[PBE0] Hf₂O₈SiTi (space group #35): theoretical smallest direct gap = 4.500 eV
[HSE06@PBE] FInO (space group #70): theoretical smallest direct gap = 3.055 eV
[DFT (PBEsol)] Ge₇S₂Se₆Sn (space group #6), under biaxial strain of +0.8% in the (001) plane: theoretical smallest direct gap = 0.812 eV
[GW (G0W0@PBE)] ZnAl2SnN4 (space group Pm): theoretical smallest direct gap = 1.829 eV
[GW (G0W0@PBE)] BNO4 (space group I-4): theoretical smallest direct gap = 9.613 eV
[HSE06@PBE] CdTe₂Zn (space group #160), -4.5% biaxial strain parallel to (0001), zero out-of-plane strain: theoretical smallest direct gap = 1.775 eV
[DFT-LDA] MoTe₄W (space group #187): theoretical smallest direct gap = 1.016 eV
[DFT-LDA] Bi₃GeSbSe₇ (space group #156): theoretical smallest direct gap = 0.222 eV
[HSE06@PBE] HfS2, sheet: theoretical smallest direct gap = 3.182 eV
[PBE0@PBE] AlNbO₈TaY (space group #3), uniaxially strained by +2% along [010], zero transverse strain: theoretical smallest direct gap = 6.189 eV
[rev-vdW-DF2] PbSeSnTe (space group #160), [0001] axis strained uniaxially by -1.2% (remark: doubtful: the gap is so narrow that the bands may be crossed or inverted): theoretical smallest direct gap = 0.151 eV
[HSE06@PBE] Hf₃LaLiO₉Pb (space group #156): theoretical smallest direct gap = 6.070 eV
[HSE06+D3(BJ)] Cd₅Se₆Zn (space group #12): theoretical smallest direct gap = 0.886 eV
[DFT (PBE)] Zr3N2O3 (space group Cmc21), +2.25% biaxial strain in the (001) plane, other dimensions held: theoretical smallest direct gap = 2.798 eV
[PBE0@PBE] HfZrO4 (space group Pc), +1% uniaxial strain along [100]: theoretical smallest direct gap = 6.468 eV
[GW (G0W0@PBE)] Ba₂O₆TaY (space group #225), [110] axis strained uniaxially by +2%: theoretical smallest direct gap = 4.672 eV [experiment: unstrained Ba2O6TaY (Fm-3m): band gap = 4.6 eV (powder, diffuse reflectance)]